Calculated properties

rubidium copper indium fluoride (RbCuInF6) [#162] was studied in PBEsol, where its net magnetic moment μ equals 0.13 μB/atom. Within SOGGA, the Fe-Ir-Al compound FeIr6Al [#123] (UUD spin structure) is found to have a net magnetic moment μ of 0.10 μB/atom. Experimentally, Ni (Fm-3m) has a saturation moment per atom of 0.6 μB (bulk value). Within LDA, Ni [#223] is found to have a net magnetic moment μ of 0.59 μB/atom. Within WC, the Fe-In compound Fe2In [#164] (lattice fixed to that of Fe2Al) is found to have a net magnetic moment μ of 1.46 μB/atom. Within LDA, the Fe-Co compound Fe4Co5 [#139] is found to have a net magnetic moment μ of 2.10 μB/atom. Within r²SCAN+rVV10, NiCO5 [#1] (parallel (FM) spin order) is found to have a net magnetic moment μ of 0.29 μB/atom. Within r2SCAN, Sr2NiReO6 [Fm-3m] is found to have a net magnetic moment μ of 0.30 μB/atom. the Cu-Co-Pt-Ni compound Cu5Co3PtNi [#99] was studied in PBEsol (remark: doubtful), where its net magnetic moment μ equals 0.53 μB/atom. Pd3Co4Ru [Cm] was studied in HSE06, where its net magnetic moment μ equals 1.40 μB/atom. Cs2LiOsC6N6 [Fm-3m] was studied in PBEsol+SOC (remark: doubtful: the run may have ended in a false, metastable or unconverged electronic or spin state), where its net magnetic moment μ equals 0.03 μB/atom. Within PBEsol, PtCoCu6 [P4/mmm] (+0.8% biaxial strain in the (001) plane) is found to have a net magnetic moment μ of 0.17 μB/atom. Within PBEsol, the Mn-Co compound MnCo7 [#225] (ε_biax = +1% in the (001) plane) is found to have a net magnetic moment μ of 1.49 μB/atom. the Ru-Rh-Co compound Ru4Rh3Co [#6] was studied in BEEF-vdW, where its net magnetic moment μ equals 0.24 μB/atom. Within r2SCAN, the V-Mo-Cu compound VMoCu14 [#44] is found to have a net magnetic moment μ of 0.16 μB/atom. Within PBEsol, the Ce-Pd-In compound Ce2PdIn8 [#123] ([100] axis strained uniaxially by -3%) is found to have a net magnetic moment μ of 0.11 μB/atom. Experiment gives Fe0.6Ni0.4 (alloy, Fm-3m) a saturation moment per atom of 1.82 μB. Within PBEsol, Fe3Ni2 [P-3m1] is found to have a net magnetic moment μ of 1.93 μB/atom. Within rev-vdW-DF2, Hf2VS2Se4 [#8] ((001) plane strained biaxially by +2%, remaining dimensions unchanged) is found to have a net magnetic moment μ of 0.13 μB/atom. Within SCAN+rVV10, MnGe4S5 [I4] (spins ferromagnetic) is found to have a net magnetic moment μ of 0.50 μB/atom. the Co-Ni-In compound CoNi2In3 [#123] was studied in r²SCAN+SOC, where its net magnetic moment μ equals 0.24 μB/atom. As measured, unstrained BaFeO3 (cubic perovskite, Pm-3m) has a saturation moment per atom of 0.7 μB (powder, in a saturating field, magnetisation). Within r²SCAN+SOC, cubic BaFeO3 [#221] ([111] axis strained uniaxially by -2.4%) is found to have a net magnetic moment μ of 0.80 μB/atom. Within HSE06, the W-Ni-Co-Cu compound WNiCoCu [#216] (lattice fixed to that of WRhCoCu) (remark: doubtful) is found to have a net magnetic moment μ of 0.50 μB/atom. Within LDA, the Ti-Co compound TiCo3 [#221] (lattice fixed to that of ZrCo3) is found to have a net magnetic moment μ of 0.65 μB/atom. the Co-Pt-Pd compound Co2PtPd [#123] ([001] axis strained uniaxially by -1%) was studied in HSE06, where its net magnetic moment μ equals 1.24 μB/atom. titanium hafnium vanadium oxide (TiHf2VO8) [#21] was studied in HSE06, where its net magnetic moment μ equals 0.08 μB/atom.